Computed values

crystal; symmetry; case; functional; atomic volume [Å³ per atom]; experiment
MgBe2N2; P-3m1; at 1.5 GPa; GGA-PBEsol; 7.5; MgBe2N2 (P-3m1) at ambient pressure: volume = 7.70 Å³/atom (diffraction)
TiW2Ta; Pmmm; -; GGA-PBEsol; 16.1; -
GeSi3; P3m1; -; Tersoff (force field); 20.6; -
AlN; Fm-3m; -; DFT-LDA; 8.1; AlN (P63mc): volume = 10.43 Å³/atom (diffraction)
B1 ZrN; -; P = 7.5 GPa; SevenNet-l3i5 (machine-learned potential); 11.9; ZrN (Fm-3m) at ambient pressure: volume = 11.99 Å³/atom (diffraction)
AlV2C MAX phase; P63/mmc; P = 3 GPa; DFT-LDA; 11.3; -
Al5WTaTi; P4/mmm; -; GGA-PBEsol; 15.6; -
zinc-blende BP; F-43m; -; r2SCAN+SOC; 11.6; volume = 11.77 Å³/atom (diffraction)
Rh2Sr; Fd-3m; -; GGA-PBEsol; 18.5; -
YSeH; P-6m2; -; r2SCAN meta-GGA; 16.7; -
CuGeP2; I-42d; -; GGA-PBEsol; 18.4; -
Li; Fm-3m; -; MEAM (force field); 21.3; volume = 21.35 Å³/atom (diffraction)
zinc-blende ZnO; -; under uniaxial strain of -2.4% in the [110] direction; r2SCAN meta-GGA; 11.7; unstrained ZnO (P63mc): volume = 11.90 Å³/atom (293 K, diffraction)
B3 BeTe; -; -; PBE+D4; 21.9; -
gamma-MoC; P-6m2; P = 5 GPa; GGA-PBE; 10.2; -
cubic Laves phase Pd2Ca; -; -; DFT-LDA; 17.7; -